OFR2 predicts that strontium substituting for calcium in CaCu3S3 (space group R-3) (sublattice concentration 1/8) has a density of states within about 0.4 eV of the Fermi level of 0.656 states/eV per atom.

PBEsol predicts that zinc substituting for cobalt (13-fold site) in Co4PdTi5 (space group P4/mmm) (sublattice concentration 1/16) has a substitution energy of 0.58 eV.

PBEsol predicts that germanium substituting for gallium in Ga2Ir2La (space group I4/mmm) (sublattice concentration 1/10) has a density of states within about 0.4 eV of the Fermi level of 0.460 states/eV per atom.

r2SCAN predicts that Pb3HfZr2O9 (space group P3m1) has a lattice constant a of 5.885 Å and a lattice constant c of 7.313 Å.

r²SCAN+SOC predicts that tellurium substituting for phosphorus in cadmium tin diphosphide chalcopyrite (sublattice concentration 1/16) has a theoretical widest gap near the Fermi level of 0.632 eV and a theoretical gap between filled and empty levels of 0.000 eV. In experiments on undoped CdSnP2 (I-42d), the band gap is 1.14 eV.

vdW-DF3-opt2 gives Au2InLa3Mg3 (space group P31m) a density of states within about 0.4 eV of the Fermi level of 0.778 states/eV per atom.

MACE-MPA-0 (machine-learned potential) gives UHg2 (space group P6/mmm) a volume of 23.1 Å³ per atom. In experiments on it, the volume is 23.00 Å³/atom (diffraction).

HSE06 predicts that AlGa2N3Zr6 (space group C2/m) has a volume of 16.0 Å³ per atom.